DFT results

α-cristobalite SiO2 [P43212], +2.25% shear strain between [001] and [100]; DFT-LDA; calculated band gap: 5.49 eV [expt.: SiO2 (P3221): optical gap = 8.5 eV (the onset of absorption, not the exciton's peak, at 80 K, by optical absorption, on a single crystal)]
wurtzite indium arsenide; GFN1-xTB (tight binding); Voigt–Reuss–Hill shear modulus: 14.51 GPa; E_VRH: 39.90 GPa; elastic constant C11: 73.37 GPa; elastic constant C12: 44.76 GPa; elastic constant C13: 38.09 GPa; elastic constant C33: 91.09 GPa [expt.: InAs (F-43m): Young's modulus = 74 GPa; InAs (zincblende, F-43m): shear modulus = 31.4 GPa (isotropic polycrystal average)]
trigonal LaYAl2O6 [#164], fixed LaScAl2O6 cell; SCAN; calculated Eg (direct): 4.597 eV
tetragonal cupric oxide (CuO) [#131], biaxially strained by +1.6% in the (001) plane; rSCAN; N(E) within ~0.2 eV of EF: 0.521 states/eV per atom; average vF: 3.151 10⁵ m/s